According to PBEsol, NaCuSe in P4/nmm has a volume of 18.5 Å³ per atom. In the lab, it shows a volume of 19.11 Å³/atom (diffraction). According to PET-OMAD-S (machine-learned potential), the (11-20) face of Ti2NCl in P-6m2, No. 187 (4.5 Å thick film) has a surface energy of 1.29 J/m². At the LDA level, ordered In0.6Al0.4As in Imm2, No. 44 (remark: doubtful: the gap is so narrow that the bands may be inverted) shows a hole mass (harmonic mean over directions) of 0.330 m_e. According to PBE, ScNb3Re2 in Cm has a density of states within about 0.4 eV of the Fermi level of 0.576 states/eV per atom. According to PET-OMat-S (machine-learned potential), a neutral Ti monovacancy (site 1 of 3) in ordered Zr0.25Ti0.75Si0.75Ge0.25 in Pm, No. 6 (32 atoms per supercell, pure elements as reference) has a formation energy of 2.84 eV. According to PBEsol, the (1 1 0) face of Co2PdNi in Pmmm, No. 47 (4.2 Å thick film) has a work function of 5.16 eV. At the PBE level, CdSnO3 in Pnma shows a volume of 12.7 Å³ per atom. At the MACE-MPA-0 (machine-learned potential) level, the (0 1 0) face of Mn2Fe2Co in Cm, No. 8 (4.8 Å thick film) shows a surface energy of 2.58 J/m². According to PBE, a (10-10)-oriented slab of GeTe (t ≈ 7 Å, outermost Te atoms replaced with Se) has a theoretical smallest direct gap of 0.160 eV. According to LDA, an isolated sheet of LaYTe6 in Amm2, No. 38 (2-layer) has a density of states within about 0.2 eV of the Fermi level of 0.266 states/eV per atom. At the PBEsol level, WC-type TaC shows a density of states within about 0.4 eV of the Fermi level of 0.743 states/eV per atom and a highest zone-centre vibration of the computed cell of 529.9 cm⁻¹. According to HSEsol, an isolated sheet of HfPtSSe3 in Pm, No. 6 (2-layer) (remark: doubtful) has an ionization potential of 5.70 eV.